Simulation summary

Q: What does HSEsol give for anti-B-sesquioxide-type Mg3N2 (C2/m)?
A: The volume per atom is 11.3 Å³/atom.

Task: estimate the MS1 result for ZnNiH3 (Pm-3m).
Answer: volume per atom 7.1 Å³/atom

Task: estimate the SevenNet-l3i5 (machine-learned potential) result for orthorhombic BaZnTe₂O₇ (Ama2) (at 7.5 GPa).
Answer: volume per atom 13.6 Å³/atom
When BaZnTe2O7 (Ama2) at ambient pressure is measured, the volume is 14.12 Å³/atom (296 K, diffraction).

Task: estimate the DFT-PBEsol result for triclinic Ga₃NPSb (P1).
Answer: volume per atom 18.9 Å³/atom

Task: estimate the r2SCAN+D3(BJ) result for hexagonal aluminium diboride (P6/mmm).
Answer: volume per atom 8.3 Å³/atom

Task: estimate the MACE-MPA-0+D3(BJ) (machine-learned potential) result for orthorhombic Li₄CuNBrCl (Imm2).
Answer: volume per atom 15.6 Å³/atom

Task: estimate the DFT (r2SCAN) result for Pb2CdSnTe4 (R-3m).
Answer: volume per atom 32.5 Å³/atom

Task: estimate the DFT (LDA) result for orthorhombic cesium gold sulfide CsAuS (Cmcm).
Answer: volume per atom 30.4 Å³/atom

Task: estimate the DFT-PBEsol result for cubic zinc silicide Zn₂Si (Fm3̄m).
Answer: volume per atom 16.4 Å³/atom

Q: What does r2SCAN+SOC give for ScTiCu (P4/nmm)?
A: The volume per atom is 17.4 Å³/atom.

Q: What does SevenNet-0 (machine-learned potential) give for Zn2Cd2SeS3 (P1)?
A: The volume per atom is 23.2 Å³/atom.

Task: estimate the optPBE-vdW result for In4As3Sb (R3m).
Answer: volume per atom 31.7 Å³/atom